ordered InTe₀.₂₅Se₀.₂₅S₀.₅, free-standing 2D crystal, +2% uniaxial strain in its plane, at right angles to a shortest lattice vector, other dimensions held | GLLB-SC | hole mass (harmonic mean over directions): 0.304 m_e
trigonal GaAl₃In₂N₆ (P3m1, No. 156) | DFT-PBE | hole mass (harmonic mean over directions): 0.667 m_e
tetragonal La₂AsF₂Cl (P4mm, No. 99) | DFT-r2SCAN (remark: doubtful) | hole mass (harmonic mean over directions): 0.401 m_e
Sr2HfPbO6 (I4/m) | DFT-PBE (remark: doubtful) | hole mass (harmonic mean over directions): 2.629 m_e
monoclinic ordered Ge₀.₂₅Si₀.₇₅O₂ (C2/m, No. 12), +0.5% biaxial strain in the (100) plane | DFT-PBE | hole mass (harmonic mean over directions): 1.305 m_e | energy relative to the unstrained cell: 0.583 meV/atom | mean in-plane stress, positive in tension: 2.573 GPa
tetragonal Ba₃ZrSn₂O₉ (P4/mmm, No. 123) | r2SCAN+rVV10 | hole mass (harmonic mean over directions): 1.423 m_e
LaYAl2O6 (Pm) | DFT-PBEsol (remark: doubtful) | hole mass (harmonic mean over directions): 1.808 m_e
hexagonal cadmium selenide | DFT-r2SCAN | hole mass (harmonic mean over directions): 0.273 m_e; vs lab value: hole mass = 0.6 m_e (density-of-states)
rhodochrosite (MnCO3) (R-3c) | DFT-r2SCAN (remark: doubtful) | hole mass (harmonic mean over directions): 3.509 m_e
MoTe4Br (P-1) | r2SCAN+rVV10 (remark: doubtful) | hole mass (harmonic mean over directions): 0.834 m_e
monoclinic lithium chromium oxide (C2/m, No. 12) | rSCAN | hole mass (harmonic mean over directions): 2.413 m_e | largest spin moment on one atom: 2.770 μB; vs lab value: LiCrO2 (R-3m): ordered moment = 2.68 μB (for Cr, neutron diffraction)
tetragonal Lu₂ScAlO₆ (P4/mmm, No. 123) | DFT-PBE (remark: doubtful) | hole mass (harmonic mean over directions): 0.693 m_e